First-principles data

Q: What does r2SCAN+SOC give for Au2PdSn (I-4m2)?
A: The density of states within about 0.4 eV of the Fermi level is 0.439 states/eV per atom.

Q: What does r2SCAN+D3(BJ)-ATM give for CaAuBi (Cmc21) (remark: doubtful: the average over energy may be far from the value at the Fermi level itself, and can even change the other way)?
A: The density of states within about 0.4 eV of the Fermi level is 0.177 states/eV per atom.

Q: What does TM give for a Pd-on-Pt substitution in Hf2V3Pt (R-3m) (1 in 4)?
A: The density of states within about 0.4 eV of the Fermi level is 0.891 states/eV per atom.

Q: What does OFR2 give for the neutral S vacancy (next to 3 Mo) in WMo3S2Te6 (Cm) (24-atom cell)?
A: The calculated gap between filled and empty levels is 0.000 eV.

Task: estimate the HISS result for rock-salt lead(II) selenide (Fm-3m).
Answer: shear modulus (Hill average) 32.03 GPa, Young's modulus (Hill average) 80.29 GPa, elastic constant C11 133.8 GPa, elastic constant C12 14.41 GPa, elastic constant C44 20.54 GPa and Poisson's ratio (Hill average) 0.253
In experiments on it, the shear modulus is 25.9 GPa (clausthalite), the Young's modulus is 64.3 GPa (polycrystal, PECS sintered, resonant ultrasound spectroscopy), the C11 is 123.7 GPa (rock salt, 298 K), the C12 is 19.3 GPa (300 K), the C44 is 16 GPa (cubic) and the Poisson's ratio is 0.29 (300 K, from measured sound speeds, ultrasonic pulse-echo).

Q: What does HSE06 hybrid DFT give for a Hg-on-Cd substitution in Y2CdGe2 (P4/mbm) (1 in 6)?
A: The substitution energy is 0.2 eV.

Q: What does HSE06 hybrid DFT give for an O-on-B substitution in Cr23C6-type Co20Al3B6 (1 in 6)?
A: The density of states within about 0.4 eV of the Fermi level is 0.254 states/eV per atom, the spin polarisation near the Fermi level is -21.24 %, the net spin moment of the cell is 30.41 μB and the largest spin moment on one atom is 1.948 μB.

Task: estimate the r2SCAN+rVV10 result for the (10-10) surface of Y3NiSn5 (P-62m) (6.6 Å film).
Answer: surface energy 0.7 J/m²

Task: estimate the MACE-MPA-0 (machine-learned potential) result for Ir2CoNiRh2Al8 (Imm2).
Answer: volume 15 Å³ per atom

Q: What does DFT (PBEsol) give for SrPbSi (Pnma)?
A: The volume is 28 Å³ per atom.

Task: estimate the PBEsol+DMFT result for a (001) film of LaPd4Sn6 (about 10 Å thick (on the ordered crystal's own axes)).
Answer: largest lasting moment of a d shell in the paramagnet 0.000 μB, largest instantaneous moment of a d shell 0.684 μB and mass enhancement of the quasiparticles 1.004

Task: estimate the HSE06 hybrid DFT result for a (11-20) slab of Mn4AuC2As (P-6m2) (7.4 Å film).
Answer: work function 4.4 eV

Q: What does DFT (PBEsol) give for orthorhombic caesium permanganate (Pnma)?
A: The volume is 19 Å³ per atom.
In the lab, it shows a volume of 19.32 Å³/atom (diffraction).

Task: estimate the r2SCAN meta-GGA result for TiNi6Ga (P4/mmm).
Answer: lattice constant a 3.571 Å, lattice constant c 7.027 Å, density 8.707 g/cm³, mean distance to the nearest neighbour 2.499 Å and mean distance from Ga to its 12 nearest neighbours 2.504 Å

Q: What does HSE06 hybrid DFT give for a (100) slab of Mg5La6Ag (Cmmm) (8.2 Å film) (remark: doubtful: it includes the strain energy of another functional's geometry)?
A: The surface energy is 0.8 J/m².

Q: What does PET-OMat-S (machine-learned potential) give for a neutral B self-interstitial in Ga4BAs5 (I-4) (40-atom cell, from the pure elements)?
A: The defect formation energy is 2.7 eV.

Task: estimate the r2SCAN meta-GGA result for a Pt-on-Ir substitution in Sr2Ca6Ir (Fm-3m) (1 in 4).
Answer: substitution energy -1.2 eV

Task: estimate the DFT-LDA result for a Ga-on-Cu substitution (site 2 of 3) in η2-AlCu (10% Ga).
Answer: density of states within about 0.4 eV of the Fermi level 0.239 states/eV per atom

Task: estimate the DFT-LDA result for dicesium pentafluoroaluminate (P4/mmm).
Answer: shear modulus (Hill average) 21.20 GPa, Young's modulus (Hill average) 53.85 GPa, elastic constant C11 61.69 GPa, elastic constant C12 9.54 GPa, elastic constant C13 31.28 GPa and elastic constant C33 115.9 GPa

Q: What does r2SCAN meta-GGA give for ZrTi6N7 (I4/mmm)?
A: The lattice constant a is 3.044 Å and the lattice constant c is 30.00 Å.

Q: What does r2SCAN meta-GGA give for RuRh2Co (R-3m) (remark: without LO-TO splitting)?
A: The top optical phonon is 255 cm⁻¹.

Q: What does DFT (PBEsol) give for a (010) film of TiV6Mo5 (about 13 Å thick ({110} on the underlying cubic axes), with Ta for the outermost V)?
A: The work function is 4.9 eV.

Task: estimate the HSE06 hybrid DFT result for a Nb-on-Mo substitution (next to 2 V and 6 W) in VW5Mo6 (Immm) (1 in 12).
Answer: substitution energy 0.0 eV

Q: What does r2SCAN+rVV10 give for the (11-20) surface of CsScS2 (P63/mmc) (3.8 Å film)?
A: The electron affinity is 2.1 eV.